Simulation summary

Cd5CaAs4 [P-3m1], on the lattice of CaMg5As4
functional: LDA
density of states N(E) averaged over approximately EF ± 0.2 eV: 0.159 states/eV per atom

ScAg2BO4 [I-4]
functional: r2SCAN
lattice parameter a: 4.834 Å
c lattice constant: 8.287 Å
theoretical density: 5.755 g/cc
⟨dNN⟩: 1.768 Å
shortest B–neighbor distance in the first coordination shell: 1.483 Å
maximum distance from B to its first-shell neighbors: 1.483 Å

full-Heusler TiFe2Ge [Fm-3m]
functional: r2SCAN
remark: without LO-TO splitting
ω_max(Γ): 306 cm⁻¹

Be3Zn3S5Se [P3m1]
functional: r2SCAN+D3(BJ)
calculated Eg: 2.54 eV

Al4PdSi [I4_1/amd]
functional: r2SCAN
phonon-limited in-plane resistivity ρab at 300 K: 23.90 μΩ cm
ρc (phonon-limited, 300 K): 22.92 μΩ cm
λe-ph: 0.334
300 K electron mean free path: 9.854 nm

tantalum monoxide [P4/nmm], -1.2% uniaxial strain along [001]
functional: PET-MAD-S 1.6 (machine-learned potential)
average volume per atom: 11.3 Å³/atom
expt.: unstrained TaO (Fm-3m): volume 10.50 Å³/atom (diffraction)

VN2S6 [R3]
functional: LDA
remark: doubtful: this method may have relaxed the cell to another structure than the given one
average volume per atom: 15.2 Å³/atom

Ag2TiCl6 [R-3]
functional: PBEsol
enthalpy of formation: -1.10 eV per atom